## Sc2Ge2Te5 (P-3m1), +1.5% biaxial strain in the (0001) plane
GLLB-SC results
computed band gap: 1.2 eV

## zinc blende aluminum phosphide
GW (G₀W₀@PBE) results
computed band gap: 2.3 eV
measured: band gap 2.45 eV (300 K, indirect)

## MgZn2O3 (Cmc21), -1.5% equibiaxial strain in (001)
DFT-LDA results
hole mass (harmonic mean over directions): 0.776 m_e

## LaYRu6Sn4 (P6/mmm)
r2SCAN meta-GGA results
remark: doubtful
net moment: 0.3 μB/atom

## Ti3Al3C5 (P63/mmc)
SevenNet-0 (machine-learned potential) results
shear modulus (Hill average): 116.7 GPa
Young's modulus (Hill average): 292.9 GPa
elastic constant C11: 376.0 GPa
elastic constant C12: 154.0 GPa
elastic constant C13: 106.2 GPa
elastic constant C33: 322.1 GPa

## Na3ScF2Br4 (I4/mmm)
r2SCAN meta-GGA results
lattice constant a: 9.282 Å
lattice constant c: 8.118 Å
density: 2.239 g/cm³
mean distance to the nearest neighbour: 2.439 Å

## GeSnO4 (Cmmm)
DFT (PBEsol) results
lattice constant a: 6.450 Å
lattice constant b: 6.562 Å
lattice constant c: 3.060 Å
density: 6.547 g/cm³
mean distance to the nearest neighbour: 1.929 Å

## B20 cobalt monosilicide (P213)
GFN1-xTB (tight binding) results
remark: without LO-TO splitting
top optical phonon: 412 cm-1
measured: highest zone-centre phonon 423.4 cm⁻¹ (B20 cubic, single crystal, 40 K, inelastic neutron scattering)

## cubic SrZrO3 (Pm-3m)
DFT (PBE) results
shear modulus (Hill average): 88.91 GPa
Young's modulus (Hill average): 222.3 GPa
elastic constant C11: 306.1 GPa
elastic constant C12: 69.49 GPa
elastic constant C44: 73.33 GPa
measured: SrZrO3 (perovskite, Pnma): Young's modulus 170 GPa

## Hf2TiVO8 (P2), under uniaxial strain of -1.2% in the [010] direction
DFT (PBEsol) results
net moment: 0.1 μB/atom

## In2AlPAs2 (Cm), pressurized to 8 GPa
DFT (PBE) results
computed smallest direct gap: 1.097 eV

## CoNiAl2 (Pmn21)
r2SCAN+rVV10 results
remark: doubtful: it includes the strain energy of another functional's geometry
energy of formation: -0.4 eV/atom